Formula; Symmetry; Method; Calculated band-gap energy [eV]; experiment
ordered KNa1.5Li0.5Sb; R3m; HSE06; 1.59; -
HfBCl; Cmcm; r2SCAN+rVV10; 0.00; -
BaS; P6_3/mmc; r2SCAN; 2.29; BaS (Fm-3m): band gap 4.0 eV
KCaIrH6; P3m1; r2SCAN; 3.64; -
CsSnCl3; R3c; r2SCAN; 3.16; CsSnCl3 (phase not stated): band gap 2.8 eV
K3O14V5; P31m; HSE06; 3.53; -
chalcopyrite ZnSnP2; I-42d; HSE06; 1.69; band gap 1.67 eV (295 K, band-to-band photoluminescence)
zinc blende CdTe; F-43m; r2SCAN; 1.16; band gap 1.44 eV
BRu3Sn; Pm-3m; r2SCAN; 0.00; -
BaBi2Rb4; R3m; r2SCAN; 0.60; -
As2Ca2Hg; Cmc2_1; HSE06; 0.93; -
Cu3NaSe4Ti; P-43m; HSE06; 2.39; -